First-principles data

When HfCo2 (Fd-3m) is measured, a = 6.896 Å (C15, 298 K). According to r2SCAN+D3, C15 HfCo2 in No. 227 has a cell length a of 6.859 Å.

According to optB88-vdW, Cs2CuNbSe4 in No. 70 has a ΔHf of -1.1 eV atom⁻¹.

Measurements on Ba2NiWO6 (Fm-3m) find an ordered moment of 2.3 μB (perovskite, for Ni, neutron diffraction). At the PBE+D3 level, double perovskite Ba2NiWO6 shows a spin contribution to the Ni magnetic moment of 1.56 μB.

Measurements on Ba2InSbSe5 (Cmc21) find a = 4.305, b = 18.968, c = 13.034 Å (153 K, X-ray diffraction, on the paper's own axes). According to B3LYP, Ba2InSbSe5 in No. 36 has a cell length a of 4.373 Å, a lattice parameter b of 19.699 Å and a c-axis length of 13.557 Å.

At the HSEsol level, LaB6 in No. 221 shows a calculated Eg of 0.0 eV.

According to optB86b-vdW, Y5Pb3 in No. 193 has a magnetic moment per atom of 0.0 μ_B/atom.

When EuO (Fm-3m) is measured, the ordered moment is 6.9 μB (rock salt, for Eu). At the B3LYP level, EuO in Fm-3m shows a spin contribution to the Eu magnetic moment of 6.78 μB.

According to B3LYP, Ba6BiB3S12 in No. 14 (remark: it relaxed far from the starting structure) has a calculated Eg of 3.9 eV.

In experiments on Cs3Sb2I9 (P-3m1), the volume is 46.04 Å³/atom (diffraction). According to rVV10, Cs3Sb2I9 in P-3m1 has a cell volume per atom of 46 Å³ per atom.

Experiment gives Y3Al5O12 (Ia-3d) an electronic permittivity of 3.5 (garnet). According to B3LYP, YAG (Y3Al5O12) in No. 230 has a high-frequency dielectric constant of 3.26.

According to vdW-DF-cx, CsGdZnTe3 in No. 63 has a ΔHf of -1.1 eV atom⁻¹.

As measured, Be (P63/mmc) has a volume of 8.11 Å³/atom (diffraction). According to r2SCAN-L, Be in No. 194 has a cell volume per atom of 8 Å³ per atom.